* Pt2MnGa (Fm-3m), on the lattice of Co2MnGa: PET-OMat-S (machine-learned potential) minimum optical phonon frequency ω_min at the Γ point (imaginary modes negative) 163.4 1/cm
* rhombohedral CuCrNI (No. 160), under 4 GPa pressure: r²SCAN+rVV10 (remark: not the ground state) average DOS within approximately ±0.2 eV of the Fermi level 0.497 states/eV per atom, avg. Fermi velocity vF 2.622 10⁵ m/s, spin polarisation near the Fermi level 77.54 %, maximum local spin moment 3.227 μB
* GeSe, sheet, -2% biaxial strain in its plane: PET-OMat-S (machine-learned potential) (remark: doubtful: it relaxed to a cell whose proportions differ from the given one's by over 8%) energy relative to the unstrained structure 5.723 meV per atom, mean in-plane 2D stress (positive = tensile) -1.143 N/m
* rhombohedral FeCr₃O₇ (No. 148): r2SCAN maximum local spin moment 3.970 μB
* InSb (Pmmn), -3% uniaxial strain along [010]: WC average DOS within approximately ±0.2 eV of the Fermi level 0.411 states/eV per atom
* rhombohedral HgGeO₃ (No. 155): PBE (remark: doubtful) average DOS within approximately ±0.2 eV of the Fermi level 0.046 states/eV per atom
* hexagonal Li₆PtPb₂ (No. 189): MACE-MPA-0 (machine-learned potential) formation enthalpy -0.3 eV atom⁻¹
* α-AlPO₄, [0001]–[112̄0] shear strain: +2.25%: PBE (remark: doubtful) hole effective mass (harmonic mean over directions) 4.481 m_0
* ReSSe (P-1), +2% biaxial strain in the (001) plane: HSE06@PBE calculated smallest direct gap 1.603 eV [observed: unstrained ReSSe (alloy, P-1): optical gap 1.39 eV (exciton peak in optical absorption)]
* monoclinic ordered Ge₁.₂₅Si₀.₇₅C (No. 6): LDA average DOS within approximately ±0.4 eV of the Fermi level 0.065 states/eV per atom
* CoCl₂, two-dimensional structure, uniaxial strain of +0.75% parallel to the shortest primitive vector: r2SCAN VBM depth below vacuum 7.0 eV
* PdNi3Ge2Si2 (Pm), +1% uniaxial strain along [001]: PBEsol cell length a 5.304 Å, b lattice parameter 3.411 Å, lattice parameter c 5.848 Å, calculated density 7.597 g/cc, nearest-neighbor distance averaged over all atoms 2.325 Å, minimum distance from Si to its nearest neighbors 2.296 Å
* orthorhombic WSnS₄ (No. 74), -3% isotropic strain within the (001) plane: r2SCAN average DOS within approximately ±0.4 eV of the Fermi level 0.382 states/eV per atom
* monoclinic TaSbO₅ (No. 6), -0.8% isotropic strain within the (100) plane: LDA cell length a 3.843 Å, b lattice parameter 3.782 Å, lattice parameter c 6.637 Å, calculated density 6.771 g/cc, nearest-neighbor distance averaged over all atoms 1.907 Å, minimum distance from Sb to its nearest neighbors 1.892 Å
* CaMnBi2 (P4/nmm): PBE (remark: not the ground state) net magnetization 0.9 μB per atom
* rock-salt TiN (Fm-3m), +2% biaxial strain in the (110) plane: r2SCAN average DOS within approximately ±0.2 eV of the Fermi level 0.413 states/eV per atom, avg. Fermi velocity vF 7.158 10⁵ m/s